Calculated properties

hybrid DFT (HSE06) predicts that In2F3 (C2/m) ((001) plane strained biaxially by +0.75%) has a theoretical lowest direct band-gap energy E_dir of 2.920 eV, a strain-induced change in total energy of 0.239 meV per atom and an average in-plane stress (tensile positive) of 0.391 GPa.

HSE06+D3 predicts that germanium tetrabromide (I-42m) (at 1.5 GPa) has a theoretical lowest direct band-gap energy E_dir of 4.263 eV and a direction-averaged hole mass mh (harmonic mean) of 1.486 m₀.

HSE06+D3(BJ) gives C4H5BrN2O (P-1) (at 3 GPa) a theoretical lowest direct band-gap energy E_dir of 4.651 eV.

DFT (PBEsol) gives Ag4SeF2 (I4/mmm) a theoretical lowest direct band-gap energy E_dir of 1.927 eV.

hybrid DFT (HSE06) gives Pb3SnTe4 (C2/m) ((001) plane strained biaxially by -1%) a theoretical lowest direct band-gap energy E_dir of 0.874 eV.

mBJ+SOC gives actinium oxide (P-3m1) a theoretical lowest direct band-gap energy E_dir of 5.139 eV.

DFT (PBEsol) gives chalcostibite CuSbS2 (Pnma) (-3.6% uniaxial strain along [010]) a theoretical lowest direct band-gap energy E_dir of 1.063 eV. Measurements on unstrained CuSbS2 (Pnma) find a smallest direct gap of 1.6 eV (300 K, optical absorption).

hybrid DFT (HSE06) predicts that Pb6STe5 (C2/m) has a theoretical lowest direct band-gap energy E_dir of 1.021 eV.

DFT (PBEsol) gives potassium tetratitanate (C2/m) (at 8 GPa) a theoretical lowest direct band-gap energy E_dir of 3.270 eV. In experiments on K2Ti4O9 (C2/m) at ambient pressure, the band gap is 3.54 eV (optical absorption edge).

hybrid DFT (HSE06) predicts that ordered Sn0.25Ge0.5Si0.25S2 (P-4) (in the unit cell of SnGe2SiSe8) has a theoretical lowest direct band-gap energy E_dir of 3.485 eV and a median of the optical transition energies of 6.602 eV.

hybrid DFT (HSE06) gives Ba2Sr2TiGeS8 (Pm) a theoretical lowest direct band-gap energy E_dir of 3.320 eV.

DFT-LDA predicts that ordered Mg0.5Zn0.5Se0.5Te0.5 (Pmm2) has a theoretical lowest direct band-gap energy E_dir of 1.109 eV.